First-principles data

Within MACE-MPA-0 (machine-learned potential), Ta2ZrMoP4 in Pmm2 (remark: without LO-TO splitting) is found to have a highest zone-center phonon frequency of 268 cm-1.

Ba2Cu3S5 in Cmmm was studied in r2SCAN (remark: without LO-TO splitting), where its highest zone-center phonon frequency equals 350 cm-1.

ordered Mg0.75Zn0.25Se in Amm2 ((010)-plane biaxial strain: +1%) was studied in PBEsol (remark: without LO-TO splitting), where its highest zone-center phonon frequency equals 304 cm-1.

WCu4 in R-3m was studied in PET-OMat-S (machine-learned potential) (remark: without LO-TO splitting), where its highest zone-center phonon frequency equals 240 cm-1.

ordered Y2Hf0.5Zr0.5Zn3 in C2/m was studied in SevenNet-l3i5 (machine-learned potential) (remark: without LO-TO splitting), where its highest zone-center phonon frequency equals 172 cm-1.

Within r2SCAN, Sc3ZnN in Pm-3m (remark: without LO-TO splitting) is found to have a highest zone-center phonon frequency of 471 cm-1.

Within PBEsol, Sr2ZnO3 in Immm (remark: without LO-TO splitting) is found to have a highest zone-center phonon frequency of 534 cm-1.

B5PAsSb3 in R3m (+0.75% biaxial strain in the (10-10) plane) was studied in CHGNet 0.3.0 (machine-learned potential) (remark: without LO-TO splitting), where its highest zone-center phonon frequency equals 833 cm-1.

MgHf3P4 in Pm-3m was studied in MACE-MPA-0 (machine-learned potential) (remark: without LO-TO splitting), where its highest zone-center phonon frequency equals 320 cm-1.

Within HSE06, α-SnS in Pnma (uniaxial strain ∥ [010]: -0.75%) (remark: without LO-TO splitting) is found to have a highest zone-center phonon frequency of 299 cm-1.

BaCdOPo in P63mc was studied in PBEsol (remark: without LO-TO splitting), where its highest zone-center phonon frequency equals 483 cm-1.

Within MACE-MPA-0 (machine-learned potential), LaScPd2 in P4/mmm (remark: without LO-TO splitting) is found to have a highest zone-center phonon frequency of 166 cm-1.

V2Ir3 in Immm (at 12 GPa) was studied in r2SCAN (remark: without LO-TO splitting), where its highest zone-center phonon frequency equals 297 cm-1.

Within r2SCAN, Sr5CaAg4Hg2 in C2/m (on the lattice of Sr5CaAg4Zn2) (remark: without LO-TO splitting) is found to have a highest zone-center phonon frequency of 156 cm-1.

CsH2SI in Pmma was studied in PBEsol (remark: without LO-TO splitting), where its highest zone-center phonon frequency equals 2321 cm-1.

Within LDA, MgHf3N4 in Pm-3m (remark: without LO-TO splitting) is found to have a highest zone-center phonon frequency of 562 cm-1.

Sc8CuRuRh2 in I4/mmm was studied in r2SCAN (remark: without LO-TO splitting), where its highest zone-center phonon frequency equals 250 cm-1.

Within PET-OMat-S (machine-learned potential), MnFe2Ni in I4/mmm (remark: without LO-TO splitting) is found to have a highest zone-center phonon frequency of 265 cm-1.

Pd3PtPb4 in Pm (constrained to the Pd3PtSn4 lattice) was studied in r2SCAN (remark: without LO-TO splitting), where its highest zone-center phonon frequency equals 174 cm-1.

Within PET-OMat-S (machine-learned potential), GeCd2Zn3O6 in R3 (remark: without LO-TO splitting) is found to have a highest zone-center phonon frequency of 549 cm-1.

Within r2SCAN, inverse perovskite Ti3InN (under uniaxial strain of +4.5% in the [001] direction, other dimensions fixed) (remark: without LO-TO splitting) is found to have a highest zone-center phonon frequency of 554 cm-1.

HfSn2Se6 in P-3m1 was studied in r2SCAN+D3(BJ) (remark: without LO-TO splitting), where its highest zone-center phonon frequency equals 264 cm-1.

Within HSE06+D3, PdO2 in R-3m (remark: without LO-TO splitting) is found to have a highest zone-center phonon frequency of 625 cm-1.

Within r2SCAN, LaPdSi in P-6m2 (uniaxial strain ∥ [1-100]: -2.4%) (remark: without LO-TO splitting) is found to have a highest zone-center phonon frequency of 313 cm-1.

AlPO4 in P21 ((001)-plane biaxial strain: -2.4%) was studied in PET-OMat-S (machine-learned potential) (remark: without LO-TO splitting), where its highest zone-center phonon frequency equals 1229 cm-1.

Within PBEsol, MgInGa4S8 in F-43m (remark: without LO-TO splitting) is found to have a highest zone-center phonon frequency of 373 cm-1.

B11 TiAg (+3.6% shear deformation between [100] and [001]) was studied in MACE-MPA-0 (machine-learned potential) (remark: without LO-TO splitting), where its highest zone-center phonon frequency equals 283 cm-1.

Within PET-OMat-S (machine-learned potential), Ba3PtAu2As3 in R32 (remark: without LO-TO splitting) is found to have a highest zone-center phonon frequency of 193 cm-1.

Pd3PtAg2S6 in P-3m1 was studied in r2SCAN (remark: without LO-TO splitting), where its highest zone-center phonon frequency equals 339 cm-1.

YAlO3 in R-3c ((0001)-plane biaxial strain: +1.2%) was studied in r2SCAN (remark: without LO-TO splitting), where its highest zone-center phonon frequency equals 760 cm-1.

Within PBEsol, 10H-ZnS in P63mc ((0001)-plane biaxial strain: -1.6%) (remark: without LO-TO splitting) is found to have a highest zone-center phonon frequency of 347 cm-1. In experiments on unstrained ZnS (F-43m), the highest zone-centre phonon is 277 cm⁻¹ (Raman scattering at room temperature).

Within PBEsol, ordered Ge0.75Sn0.25 in P-6m2 (remark: without LO-TO splitting) is found to have a highest zone-center phonon frequency of 269 cm-1.